compound & space group & case & functional & remark & result & observed \\
\hline
PdNiSi2 & Pm & - & PBEsol & - & heat of formation -0.58 eV per atom & - \\
Nb$_{2}$Zr$_{2}$SrBa$_{2}$O$_{12}$ & R-3m & - & HSE06@PBE & - & computed band-gap energy 4.06 eV & - \\
WVN$_{2}$ & R-3m & on the lattice of TiWN2 & LAK & - & density of states within about 0.2 eV of the Fermi energy 0.604 states/eV per atom; average Fermi velocity 3.460 10⁵ m/s; spin polarization around the Fermi energy 53.46 %; maximum site-projected spin moment 1.981 μB & - \\
SnGePb6 & Amm2 & - & r²SCAN & - & computed band-gap energy 0.00 eV & - \\
Mo$_{2}$W & Fmmm & +1% uniaxial strain along [001] & PET-OMat-S (machine-learned potential) & - & volume per atom 16.0 Å^3/atom & - \\
CdVLu & I4mm & on the lattice of ScVCd & LDA & - & density of states within about 0.2 eV of the Fermi energy 0.693 states/eV per atom; average Fermi velocity 3.398 10⁵ m/s & - \\
3C-SiC & - & - & PET-OMAD-S (machine-learned potential) & - & total-energy difference E − E_P63mc -1.54 meV/atom & - \\
GaTlSeTe & C2 & - & MACE-MPA-0 (machine-learned potential) & - & bulk modulus 14 GPa & - \\
GaInSSe & P-6m2 & +2% biaxial strain in the (0001) plane, other dimensions held & PBE+D3(BJ) & - & computed smallest direct gap 0.327 eV & - \\
Cd2HfO4 & Pbam & - & HSE06 & - & computed band-gap energy 2.82 eV & - \\
wurtzite InN & P6$_{3}$mc & +3% uniaxial strain along [0001] & GFN1-xTB (tight binding) & - & lowest optical-branch frequency at the BZ center (negative for an imaginary mode) 69.43 cm^-1 & - \\
WCoBa$_{2}$O$_{6}$ & Fm-3m & -1.5% biaxial strain in the (001) plane & PBE & - & magnetic moment per atom 0.30 μ_B/atom & unstrained WCoBa2O6 (Fm-3m): saturation moment per atom = 0.21 μB (in a saturating field, 1.6 K, pulsed-field magnetization) \\
InAg & Fd-3m & - & PBEsol & - & volumetric mass density 9.097 g/cc; mean distance to the closest neighbouring atom 2.978 Å; a 6.877 Å; average nearest-neighbor distance at the 8-coordinate In site 2.978 Å & - \\
NbSiC$_{2}$ & Pm & +3.6% biaxial strain in the (001) plane & r²SCAN & - & distance from niobium to the furthest atom in its first coordination sphere 2.378 Å; (001) out-of-plane strain -2.891 % & - \\
WMoNi5Ir & Amm2 & - & LDA & - & density of states within about 0.2 eV of the Fermi energy 0.787 states/eV per atom & - \\
ZnCdMg$_{6}$Se$_{8}$ & Cmmm & +1% biaxial strain in the (100) plane & LDA & doubtful: the gap is so narrow that the bands may be crossed or inverted & computed band-gap energy 0.10 eV & - \\
Sc$_{2}$SbFeO$_{6}$ & Cm & - & LDA & - & computed band-gap energy 0.41 eV & - \\
VCuS$_{2}$ & P-3m1 & - & PBE & not the ground state & volume per atom 15.2 Å^3/atom & - \\
WSeTe & - & two-dimensional (2D) nanosheet, +1% biaxial strain in its plane & PBE & doubtful & IP 5.31 eV & - \\
TiPdSi4 & F222 & at 20 GPa & PBEsol & - & density of states within about 0.2 eV of the Fermi energy 0.535 states/eV per atom & - \\
B2 LuMg & Pm-3m & - & MACE-MPA-0 (machine-learned potential) & - & bulk modulus 47 GPa & - \\
MnCdCu$_{2}$Cl$_{6}$ & R3 & - & PBE & doubtful: it includes the strain energy of another functional's geometry & heat of formation -0.83 eV per atom & - \\
ordered AlP$_{0.5}$As$_{0.5}$ & R3m & +1.5% uniaxial strain along [11-20] & GFN1-xTB (tight binding) & without LO-TO splitting & highest optical phonon frequency at Γ 391 cm^-1 & - \\
ordered InP$_{0.5}$As$_{0.5}$ & Cm & -0.8% biaxial strain in the (001) plane & PBEsol & - & distance from arsenic to the furthest atom in its first coordination sphere 2.627 Å; (001) out-of-plane strain 0.489 % & - \\